1. Fe12O19Sr (space group P63/mmc, no. 194): PBE0 m_spin(Fe) 4.00 μB, m_spin(O) 0.39 μB
2. L10 FePt (space group P4/mmm): r2SCANh m_spin(Fe) 3.44 μB, m_spin(Pt) 0.39 μB [observed: ordered moment = 2.8 μB (for Fe, by neutron diffraction, on a bulk sample)]
3. BFe2O12P3 (space group P63/m, no. 176): B3LYP m_spin(Fe) 4.00 μB
4. Fe3Al2Si3O12 (space group Ia-3d): r2SCAN+D3 (remark: D3 may have made this false) m_spin(Fe) 3.53 μB
5. delafossite CuFeO2 (space group R-3m, no. 166): PBE+D3 m_spin(Fe) 3.55 μB [observed: ordered moment = 4.4 μB (for Fe, by neutron diffraction)]
6. spinel Fe2O4Zn (space group Fd-3m, no. 227): r2SCAN+D4 m_spin(Fe) 3.91 μB, m_spin(O) 0.10 μB [observed: ordered moment = 3 μB (single crystal, for Fe, 6 K, single-crystal neutron diffraction)]
7. L21 Fe2MnSi: HSE06+D3 m_spin(Fe) 2.52 μB, m_spin(Mn) 3.65 μB [observed: ordered moment = 2.3 μB (L2_1 full Heusler, for Mn, neutron diffraction)]
8. schafarzikite (FeO4Sb2): vdW-DF-cx m_spin(Fe) 3.40 μB [observed: ordered moment = 3.8 μB (for Fe, 4.2 K, neutron powder diffraction)]